Calculated properties

Within PBE+D3(BJ), aluminum oxychloride (space group Pmmn) is found to have a volume of 14.9 Å³ per atom. As measured, it has a volume of 16.71 Å³/atom (diffraction).

Within HSE06@PBE, ordered Hf₀.₅Zr₀.₅O₂ (space group P2₁/m) is found to have a computed band gap of 6.26 eV.

A neutral Bi vacancy (site 2 of 3) in nevskite (BiSe) (space group P-3m1) (36-atom cell, Bi-rich) was studied in PET-MAD-S 1.6 (machine-learned potential) (remark: doubtful: it includes the strain energy of another functional's geometry), where its defect formation energy equals 1.46 eV.

Within HSE06+D3(BJ), the (110) face of aluminum arsenide (10.1 Å thin film) is found to have an ionization potential of 5.81 eV. When AlAs (F-43m) is measured, the ionisation energy is 6 eV.

Within DFT-LDA, a sheet of rhombohedral SbI3 (space group R-3) (2 layers) is found to have an ionization potential of 6.04 eV.

Within r2SCAN meta-GGA, a neutral Li interstitial in GeSi9 (space group Cm) (30-atom cell) is found to have a largest shift of a host atom of 0.085 Å.

The (11-20) face of Ru₂NiCu (space group R-3m) (6.5 Å thin film) was studied in GGA-PBE, where its work function equals 4.24 eV.

Within DFT-LDA, a sheet of Bi3SbTe6 (space group Cm) (1 layer) is found to have a hole mass (harmonic mean over directions) of 0.412 m_e.

The (0001) surface of corundum-type In2O3 (space group R-3c) (7.4 Å film) was studied in PET-OMat-S (machine-learned potential), where its surface energy equals 0.99 J/m².

Within r2SCAN meta-GGA, HfZrGe2O8 (space group I-4) is found to have a shear modulus (Hill average) of 101.3 GPa, a Young's modulus (Hill average) of 265.5 GPa, an elastic constant C11 of 431.7 GPa, an elastic constant C12 of 181.4 GPa, an elastic constant C13 of 142.2 GPa and an elastic constant C33 of 331.4 GPa.

The (11-20) surface of Nb2WCN2 (space group P3m1) (4.4 Å film) was studied in r2SCAN meta-GGA, where its density of states within about 0.2 eV of the Fermi level equals 0.661 states/eV per atom.

Within PET-MAD-S 1.6 (machine-learned potential), the (100) face of CuAl₅ (space group Cmmm) (3.9 Å thin film) is found to have a surface energy of 1.15 J/m².